Calculated properties

[HSE12s] cubic MnCo2Sn in Fm-3m, no. 225: calculated band gap = 0.00 eV
[r²SCAN0] trigonal MgZn2O3 in P3m1, no. 156: calculated band gap = 4.00 eV [experiment: MgZn2O3 (alloy, P63mc): band gap = 3.99 eV (film, optical transmission)]
[DSH] orthorhombic Ba2WO5 in Pnma, no. 62, under uniaxial strain of +3% in the [001] direction: calculated band gap = 5.50 eV [experiment: unstrained Ba2WO5 (Pnma): band gap = 3.9 eV (powder, UV-vis diffuse reflectance)]
[rSCAN] rhombohedral In7N3Sb4 in R3, no. 146, 6 GPa: calculated band gap = 0.00 eV
[PBEsol+DMFT] PdPbCl6 in R-3m: calculated band gap = 1.18 eV
[DFT (PBEsol)] rhombohedral V3W2 in R-3m, no. 166: calculated band gap = 0.00 eV
[DFT (r2SCAN)] trigonal La2YO3 in P-3m1, no. 164, biaxially strained by +2.4% in the (0001) plane: calculated band gap = 0.00 eV
[hybrid DFT (HSE06)] InGa3P4 in P3m1: calculated band gap = 1.72 eV
[DD-RSH-CAM] monoclinic indium(III) bromide (InBr3) in C2/m, no. 12: calculated band gap = 5.13 eV
[DFT (PBEsol)] tetragonal Mg3Zn2Te5 in I-4m2, no. 119: calculated band gap = 1.65 eV
[r²SCAN+D4] CaAl2Te2Se2 in Pnc2: calculated band gap = 2.39 eV
[AM05] orthorhombic AgSn in Cmcm, no. 63: calculated band gap = 0.00 eV
[HSE12] tetragonal Zr2NbIn in P4/mmm, no. 123: calculated band gap = 0.00 eV
[LDA+U] tetragonal Mg2CdZnTe4 in P-4m2, no. 115: calculated band gap = 1.48 eV
[optB86b-vdW] Pb2Zn3S2Se3 in R3m, on the lattice of Hg2Zn3S2Se3: calculated band gap = 0.67 eV
[hybrid DFT (HSE06)] cubic CoGeSi in F-43m, no. 216: calculated band gap = 0.00 eV
[HISS] tetragonal calcium selenogallate (CaGa2Se4) in P-42m, no. 111: calculated band gap = 2.37 eV
[hybrid DFT (HSE06)] hexagonal rubidium dibromoiodide (RbIBr2) in P63/mmc, no. 194, constrained to the KIBr2 lattice: calculated band gap = 3.04 eV
[hybrid DFT (HSE06)] monoclinic MgGa2GeN4 in Pm, no. 6: calculated band gap = 2.91 eV
[hybrid DFT (HSE06)] rhombohedral ZnInAsSe in R3m, no. 160, biaxially strained by +0.5% in the (0001) plane: calculated band gap = 0.97 eV
[EV93] tetragonal platinum(II) sulfide: calculated band gap = 0.59 eV [experiment: optical gap = 0.8 eV (300 K, direct)]
[HSE06+D3] monoclinic InSbS4 in P2/m, no. 10, under uniaxial strain of -1.5% in the [010] direction: calculated band gap = 1.14 eV
[DSH] monoclinic Ag2AcLaSe4 in P2/m, no. 10: calculated band gap = 2.88 eV
[hybrid DFT (HSE06)] triclinic Pt10SiGe in P-1, no. 2: calculated band gap = 0.00 eV